| Compound | Symmetry | System | Method | Remark | Result | experiment |
|---|---|---|---|---|---|---|
| Co3Ag3Sn2 | P-4m2 | - | GGA-PBEsol | - | atomic volume 14.9 Å³ per atom | - |
| trigonal Au3Cu2 | P-3m1, trigonal | ε_[11-20] = +2.4%, uniaxial | GGA-PBEsol | - | density of electronic states g(E) within roughly 0.2 eV on either side of the Fermi level 0.316 states/eV per atom; σ_uniaxial (tensile > 0) -0.500 GPa | - |
| Zn5HgSiO8 | Immm | - | GGA-PBEsol | - | atomic volume 10.8 Å³ per atom | - |
| tetragonal MgLaIrGe2 | I-4m2, tetragonal | ε_[001] = +1.2%, uniaxial | BLYP | - | atomic volume 21.2 Å³ per atom | - |
| Hf3Nb3Pt2 | Pmm2 | -1.5% uniaxial strain along [010] | r²SCAN | - | density of electronic states g(E) within roughly 0.2 eV on either side of the Fermi level 0.573 states/eV per atom; strain energy 3.929 meV/atom; σ_uniaxial (tensile > 0) -4.675 GPa | - |
| Ag2ZnSnS4 | Ama2 | - | PBE0 | - | calculated band gap E_g 1.83 eV | - |
| orthorhombic TaCoNiAl5 | Pmm2, orthorhombic | - | DFT-LDA | doubtful: it includes the strain energy of another functional's geometry | formation energy from the elements -0.36 eV atom⁻¹ | - |
| B1 yttrium mononitride | - | ε_[001] = -0.75%, uniaxial | r²SCAN | - | atomic volume 14.6 Å³ per atom | unstrained YN (Fm-3m): volume = 14.50 Å³/atom (diffraction) |
| monoclinic Pb3Cd2Sn3S8 | Cm, monoclinic | - | PET-OMAD-S (machine-learned potential) | without LO-TO splitting | highest-frequency Γ mode without LO–TO splitting 236 1/cm | - |
| GaBSb2 | R3m | - | r²SCAN | - | elastic-constant Debye temperature T_D 331.4 K | - |
| monoclinic IrAuS4 | P2/m, monoclinic | under biaxial strain of +1.5% in the (001) plane | GGA-PBEsol | - | atomic volume 18.7 Å³ per atom | - |
| hexagonal La2O3 | P-3m1 | - | GGA-PBEsol | - | unit cell dimension a 3.905 angstrom; c-axis length 6.036 angstrom; density 6.789 g/cm3; nearest-neighbor distance averaged over all atoms 2.418 angstrom; d_min(La–first shell) 2.348 angstrom; longest La bond length in the first coordination shell 2.697 angstrom | a = 3.937, c = 6.13 Å (hexagonal), density = 6.51 g/cm³ (theoretical full density) |
| MgInSnBi | P4mm | - | HSE | - | calculated band gap E_g 0.00 eV | - |
| monoclinic Ta5Sb | P2/m, monoclinic | - | MS-B86bl | - | atomic volume 18.2 Å³ per atom | - |
| monoclinic C12Cl8N4O2 | C2/m, monoclinic | - | DFT-LDA | doubtful: it includes the strain energy of another functional's geometry | formation energy from the elements -0.08 eV atom⁻¹ | - |
| cubic K2SrPbI6 | Fm-3m, cubic | - | GGA-PBEsol | - | atomic volume 49.8 Å³ per atom | - |
| hexagonal bismuth fluoride | P63/mmc, hexagonal | at 2.5 GPa | HSE | - | unit cell dimension a 4.059 angstrom; c-axis length 7.126 angstrom; density 8.689 g/cm3; nearest-neighbor distance averaged over all atoms 2.338 angstrom; d_min(Bi–first shell) 2.336 angstrom; longest Bi bond length in the first coordination shell 2.645 angstrom | BiF3 (cubic, Fm-3m) at ambient pressure: density = 8.3 g/cm³ (298 K) |
| OsBi6O12 | R-3 | - | DFT-LDA | - | density of electronic states g(E) within roughly 0.4 eV on either side of the Fermi level 0.314 states/eV per atom | - |
| orthorhombic Ge2H6O2S | Cmcm, orthorhombic | ε_[010] = -2.25%, uniaxial | PET-OMat-S+D3(BJ) (machine-learned potential) | - | atomic volume 13.7 Å³ per atom | - |
| orthorhombic silver antimony disulfide | Pnma, orthorhombic | - | LAK | doubtful: it includes the strain energy of another functional's geometry | formation energy from the elements -0.29 eV atom⁻¹ | AgSbS2 (phase not stated): formation enthalpy = -103 kJ/mol (298 K, EMF) |
| triclinic KSeO4 | P-1, triclinic | ε_[100] = +1.5%, uniaxial | GGA-PBEsol | - | m_e* 1.41 m0 | - |
| orthorhombic Ir2PtNiSi4 | Amm2, orthorhombic | - | PET-OMat-S (machine-learned potential) | - | G_VRH 72.14 GPa; polycrystalline Young's modulus (Hill) 193.3 GPa; polycrystalline Poisson's ratio ν (Hill average) 0.340; longitudinal sound velocity v_l (polycrystalline) 5.082 km s⁻¹; isotropic aggregate V_S 2.504 km s⁻¹; elastic-constant Debye temperature T_D 351.2 K | - |
| trirutile Ta2VO6 | - | - | r2SCANh | not the ground state | calculated band gap E_g 1.08 eV | - |
| Ca2ZnIn2 | C2/m | - | r2SCAN+SOC | - | atomic volume 26.6 Å³ per atom | - |
| PbGeSO6 | P312 | - | MACE-MPA-0 (machine-learned potential) | - | elastic stiffness constant C44 40.01 GPa; polycrystalline Poisson's ratio ν (Hill average) 0.294; longitudinal sound velocity v_l (polycrystalline) 5.594 km s⁻¹; isotropic aggregate V_S 3.020 km s⁻¹; elastic-constant Debye temperature T_D 434.5 K | - |
| orthorhombic Ti3HfC3 | Cmcm, orthorhombic | - | HSE | - | density of electronic states g(E) within roughly 0.4 eV on either side of the Fermi level 0.315 states/eV per atom | - |
| Y4Ti3O12 | R-3 | - | MACE-MPA-0 (machine-learned potential) | without LO-TO splitting | highest-frequency Γ mode without LO–TO splitting 756 1/cm | - |
| tetragonal Sr2LaMn2O7 | I4mm, tetragonal | AFM, alternating (110) planes | GGA-PBEsol | - | magnetization M 0.00 μB per atom | - |
| tetragonal RuNi3Al4 | P4/mmm, tetragonal | - | GGA-PBEsol | without LO-TO splitting | highest-frequency Γ mode without LO–TO splitting 391 1/cm | - |
| orthorhombic AgAu2Pb | Cmc21, orthorhombic | under biaxial strain of -2.25% in the (100) plane | N12 | doubtful | density of electronic states g(E) within roughly 0.2 eV on either side of the Fermi level 0.391 states/eV per atom | - |
| cubic Nb6FeRu | Pm-3, cubic | - | GGA-PBEsol | - | polycrystalline Poisson's ratio ν (Hill average) 0.342; longitudinal sound velocity v_l (polycrystalline) 5.919 km s⁻¹; isotropic aggregate V_S 2.902 km s⁻¹; elastic-constant Debye temperature T_D 383.7 K | - |
| beta-As2Te3 | R-3m | +2.25% biaxial strain in the (0001) plane, other dimensions held | rev-vdW-DF2 | - | strain energy 9.561 meV/atom; mean in-plane stress (negative in compression) 2.325 GPa | - |